We ran PBEsol on Cs2PdAgF6 (space group #225) and found that its atomic volume is 16.9 Å3/atom.

When TlVCGe (space group R3m) is calculated with PET-OMat-S (machine-learned potential), the VRH shear modulus G is 4.74 GPa, the Hill Young's modulus EH is 13.73 GPa, the elastic stiffness constant C11 is 46.82 GPa, the elastic stiffness constant C12 is 38.40 GPa, the elastic stiffness constant C13 is 48.21 GPa and the elastic stiffness constant C33 is 75.16 GPa.

When TaNbSe8 (space group #89) ((001)-plane biaxial strain: +2.4%) is calculated with PBE, the calculated E_gap is 0.00 eV.

We ran rev-vdW-DF2 on PbSnO2 (space group #99) and found that its min. optical phonon freq. at Γ (imag. as negative) is 97.73 cm^-1.

We ran PBEsol on Sn6SiO8 (space group #186) ((0001)-plane biaxial strain: -2.4%) and found that its atomic volume is 17.3 Å3/atom. When unstrained Sn6SiO8 (P63mc) is measured, the volume is 18.77 Å³/atom (diffraction).

We ran PET-OMat-S (machine-learned potential) on AgCu2Al2 (space group #160) and found that its elastic stiffness constant C44 is 29.80 GPa, its VRH Poisson's ratio is 0.370, its vL (polycrystal) is 4.734 km/s, its polycrystalline transverse sound velocity is 2.150 km/s and its ΘD (elastic) is 295.5 K.

We ran PBEsol on Y3ReB7 (space group #63) ((001)-plane biaxial strain: -2.4%) and found that its maximum first-shell bond length around boron is 1.940 Å and its strain perpendicular to the (001) plane is 1.221 %.

We ran r²SCAN on AgAlMo2O8 (space group #13) (remark: doubtful) and found that its direction-averaged hole mass mh (harmonic mean) is 2.623 m₀.